N5Nb3TaV (Cm, no. 8); PET-OMAD-S (machine-learned potential); average volume per atom 10.3 A^3/atom
La2NiO6V (R-3, no. 148), under an applied pressure of 4.5 GPa; r²SCAN+rVV10; average volume per atom 11.4 A^3/atom
Hf3Mo4 (I4/mmm, no. 139); DFT (r2SCAN); average volume per atom 17.7 A^3/atom
InIrMgNi (F-43m, no. 216); r²SCAN-L; average volume per atom 15.4 A^3/atom
Bi4La5Sb (I4/m, no. 87), uniaxial strain ε = -1% along [001]; DFT-PBEsol; average volume per atom 34.6 A^3/atom
Ca6SnSiO2 (P4/mmm); SOGGA11; average volume per atom 23.4 A^3/atom
Be4CdSe5 (P3m1, no. 156); DFT-PBEsol; average volume per atom 18.9 A^3/atom
Ge2V (P6_222, no. 180); hybrid DFT (HSE06); average volume per atom 14.2 A^3/atom
Ca3Cu2O5 (Immm, no. 71); DFT-PBEsol; average volume per atom 12.0 A^3/atom
Al3FeMn2 (P4/mmm, no. 123), under biaxial strain of -1% in the (001) plane; DFT-PBEsol; average volume per atom 12.1 A^3/atom
Mg2Zr3O8 (C2/m); DFT-PBEsol; average volume per atom 12.8 A^3/atom
Au6MgTa (P4/mmm, no. 123); rev-vdW-DF2; average volume per atom 17.6 A^3/atom
Al5Cu3Ru (I-4m2, no. 119); DFT (r2SCAN); average volume per atom 15.4 A^3/atom
AlPd3 (Pm-3m); PET-OMat-S (machine-learned potential); average volume per atom 14.9 A^3/atom
Y2V2O7 (Fd-3m), at 1.5 GPa; DFT (r2SCAN); average volume per atom 11.3 A^3/atom
LaZn2 (Imma, no. 74), under biaxial strain of -1.5% in the (010) plane; PET-MAD-S 1.6 (machine-learned potential); average volume per atom 21.7 A^3/atom; vs experiment: unstrained LaZn2 (Imma): volume = 23.00 Å³/atom (diffraction)
SeTeZr (P6_3mc, no. 186); DFT (LDA); average volume per atom 26.4 A^3/atom
Ga2Hf6Ni (P-62m, no. 189), uniaxial strain ε = -1.5% along [0001]; DFT (r2SCAN); average volume per atom 18.9 A^3/atom
Al2Ga3InN6 (R3, no. 146), under biaxial strain of -2% in the (11-20) plane; DFT (r2SCAN); average volume per atom 11.4 A^3/atom
O2RbSm (R-3m, no. 166), uniaxial strain ε = +0.75% along [0001]; DFT-PBEsol; average volume per atom 17.7 A^3/atom; vs experiment: unstrained O2RbSm (R-3m): volume = 18.23 Å³/atom (diffraction)
CN4Nb5 (R-3m, no. 166), under an applied pressure of 15 GPa; DFT-PBEsol; average volume per atom 10.2 A^3/atom
KO3Ru (P2_1/c, no. 14), under biaxial strain of +1% in the (001) plane; hybrid DFT (HSE06); average volume per atom 20.5 A^3/atom
CMgZn (P4_222, no. 93); DFT-PBEsol; average volume per atom 12.1 A^3/atom
MnSnSr (P4/nmm, no. 129), under an applied pressure of 1.5 GPa; DFT-PBEsol; average volume per atom 25.4 A^3/atom; vs experiment: MnSnSr (P4/nmm) at ambient pressure: volume = 28.01 Å³/atom (diffraction)